Calculated properties

Cs2Na2ZrTe4 (C222) / r²SCAN+rVV10 (remark: without LO-TO splitting) / highest optical phonon frequency at Γ 248 1/cm
CaSiN2 (I-42d) / DD-RSH-CAM / theoretical energy band gap 6.31 eV [expt.: CaSiN2 (Pbca): optical gap 4.5 eV (at an unstated temperature, by diffuse reflectance)]
K3TlAl4Te8 (Cc) / r2SCAN / formation energy ΔE_cp relative to the most competing phases 3 meV/atom
V2O5 (P-1) / r2SCAN / formation energy -2.44 eV atom⁻¹ [expt.: V2O5 (Pmmn): formation enthalpy -1600 kJ/mol (298 K)]
LaPt2B (P6222) / r2SCAN / formation energy -1.01 eV atom⁻¹
HfBCl (P-3m1) / r2SCAN / line resistivity at 8 nm linewidth and 300 K (square cross-section, r2SCAN) 36.4 uOhm cm
SrAg2Sn2Te4 (R-3m) / HSE06 / theoretical min. direct gap 1.31 eV
ScOI (C2/m) / r²SCAN+D4 / electron DOS mass 3.75 m_0 / closest approach in energy of the next band to the lowest conduction band in the vicinity of the CBM 0.01 eV / m*_e along the lightest axis 0.93 m_0 / largest principal value of the conduction-band effective mass tensor 44.71 m_0 / interband spacing to the next-higher band at the electron band edge 0.03 eV / density of states effective mass of holes m_dh 3.19 m_0
Ho2Yb7O10 (Cmcm) / r2SCAN / crystal density 10.87 g/cm3 / formation energy ΔE_cp relative to the most competing phases 38 meV/atom
molybdomenite (PbSeO3) / HSE06 (remark: without LO-TO splitting) / highest optical phonon frequency at Γ 825 1/cm
TbOI (P4/nmm) / r²SCAN+rVV10 (remark: 4f levels left out) / theoretical energy band gap 3.91 eV
ThNF (R-3m) / r²SCAN+rVV10 / atomic volume 15.6 Å3/atom
Pd5As (C2/m) / r2SCAN / solar absorptivity of a planar surface 35 % / localized surface plasmon resonance quality factor −ε_1/ε_2 at 532 nm 0.44 / reflectance at 532 nm 60 % / luminous transmittance in daylight (10 nm film) 24 % / polarised reflectance contrast ΔR at 532 nm 1 points
MoB3 (R-3m) / r2SCAN / formation energy -0.34 eV atom⁻¹
Bi2ZnTe4 (C2) / r²SCAN+D4 / atomic volume 33.8 Å3/atom
GeAs2Te4 (R-3m) / r²SCAN with spin-orbit coupling / E_inv (r2SCAN, negative for inverted bands) 0.58 eV
ScOCl (Pmmn) / GW (G₀W₀@r²SCAN) / theoretical energy band gap 7.37 eV
LiInBr2 (I-42d) / r2SCAN / crystal density 3.94 g/cm3 / formation energy ΔE_cp relative to the most competing phases 67 meV/atom / cohesive energy per atom 2.85 eV atom⁻¹
BiGeSbSe4 (R3m) / r²SCAN+rVV10 (remark: without LO-TO splitting) / highest optical phonon frequency at Γ 203 1/cm
KAsH2 (C2) / r²SCAN+rVV10 / atomic volume 20.4 Å3/atom
KSnGeH (P3m1), temperature: 300, bands: hse06, carriers: electrons, doping: 19 / r²SCAN's bands fitted to HSE06's (with spin-orbit coupling) / E_g of the adopted band structure in HSE06 with spin-orbit interaction 0.85 eV
half-Heusler TaCoSb / PBEsol, quasi-harmonic to first order / orientationally averaged linear TEC α at T = 300 K (GGA-PBEsol) 9.4 ×10⁻⁶ K⁻¹ / average linear thermal expansion coefficient from 300 to 1000 K calculated with PBEsol 10.0 ×10⁻⁶ K⁻¹ / PBEsol Grüneisen parameter γ at 300 K 2.13
BS (Pnnm) / r²SCAN+rVV10 / formation energy -0.34 eV atom⁻¹
RbY2CuS4 (Cmcm) / r²SCAN+rVV10 / electron DOS mass 0.90 m_0 / m*_e along the lightest axis 0.33 m_0 / largest principal value of the conduction-band effective mass tensor 2.30 m_0 / interband spacing to the next-higher band at the electron band edge 0.19 eV / density of states effective mass of holes m_dh 1.28 m_0 / lowest hole effective mass in any crystal direction 0.46 m_0
AgTaOCl4 (C2/m) / HSE06 / theoretical energy band gap 3.30 eV
Cs2LaYS4 (R-3m) / DD-RSH-CAM with spin-orbit coupling / theoretical E_g^dir − E_g (DD-RSH-CAM) 0.35 eV
BaPd2Sn2 (P4/nmm) / r²SCAN, from the optical spectrum / plasma frequency ω_p of the free electrons 4.39 eV
KCrF3 (I4/mcm) / r²SCAN+rVV10 / electron DOS mass 8.88 m_0 / m*_e along the lightest axis 1.18 m_0 / largest principal value of the conduction-band effective mass tensor 8.48 m_0 / interband spacing to the next-higher band at the electron band edge 0.31 eV / density of states effective mass of holes m_dh 12.28 m_0 / lowest hole effective mass in any crystal direction 2.46 m_0
TaB (Cmcm) / r2SCAN / line resistivity at 8 nm linewidth and 300 K (square cross-section, r2SCAN) 22.7 uOhm cm
CaGa2Al2 (I4/mmm) / PBEsol / superconducting coherence length in the clean limit 1060 nm / twice the first moment of the Eliashberg function α²F(ω) 196 meV² / clean-limit London penetration depth 50 nm / ω_log 15.0 meV
Li2RuSi (F-43m) / r2SCAN / atomic volume 12.1 Å3/atom
Ca2IrH4 (I4/mmm) / PBEsol / atomic volume 12.7 Å3/atom